When dimorphite (tetraarsenic trisulfide) is calculated with rVV10, the a-axis lattice constant is 8.967 Å, the b is 8.047 Å and the c-axis lattice parameter is 10.201 Å. In experiments on As4S3 (Pnma), a = 9.12, b = 7.99, c = 10.1 Å (diffraction, on the paper's own axes).
We ran BLYP on monoclinic CrCl3 (chromic chloride) in C2/m, monoclinic (remark: it relaxed far from the starting structure) and found that its a-axis lattice constant is 6.193 Å, its b is 10.727 Å, its c-axis lattice parameter is 10.755 Å and its β is 100.60 degrees. Experimentally, CrCl3 (C2/m) has a = 5.967, b = 10.332, c = 6.131 Å (single crystal, 293 K, single-crystal X-ray diffraction, on the paper's own axes).
When monoclinic WCeO4Cl in Pc, monoclinic is calculated with r2SCAN+rVV10 (remark: in its own antiferromagnetic order), the net magnetization is 0.0 μB per atom.
When orthorhombic CdEuGeS4 in Ama2, orthorhombic is calculated with vdW-DF3-opt2, the a-axis lattice constant is 10.089 Å, the b is 9.993 Å and the c-axis lattice parameter is 6.457 Å.
When BiMnO3 in C2/c is calculated with r2SCAN+D3 (remark: the same as without the splitting, since it is a metal in r²SCAN+D3), the maximum phonon frequency at Γ with the non-analytical term correction is 557 cm⁻¹.
When cubic Laves phase Ir2Nd is calculated with SCAN, the volume per atom is 18 A^3/atom. Experiment gives it a volume of 18.33 Å³/atom (diffraction).
We ran RPBE on orthorhombic Ni4B3 in Pnma, orthorhombic and found that its volume per atom is 9 A^3/atom. Measurements on it find a volume of 8.36 Å³/atom (diffraction).
When orthorhombic FeLuO3 in Pnma, orthorhombic is calculated with r2SCAN0, the spin magnetic moment of Fe is 4.06 μ_B. Experimentally, FeLuO3 (P63cm) has an ordered moment of 2.84 μB (for Fe, 6 K, neutron diffraction).
We ran PBEsol on magnesium aluminium oxide spinel in Fd-3m, cubic and found that its bulk modulus K is 190 GPa. In experiments on it, the bulk modulus is 196 GPa (spinel, from measured single-crystal elastic constants).
When γ-cuprous iodide (lattice parameters and atomic positions from r2SCAN+rVV10) is calculated with DD-RSH-CAM with spin-orbit coupling, the calculated direct band gap is 3.61 eV. Experiment gives it a band gap of 3.1 eV (zincblende).
We ran r2SCAN on monoclinic Nb3Se5Cl7 in P21/m, monoclinic and found that its volume per atom is 27 A^3/atom. When it is measured, the volume is 24.81 Å³/atom (diffraction).
We ran vdW-DF3-opt2 on dioptase (CuSiO3·H2O) and found that its enthalpy of formation is -1.6 eV atom⁻¹. As measured, it has a formation enthalpy of -324.8 kcal/mol for CuSiO3(H2O) (dioptase).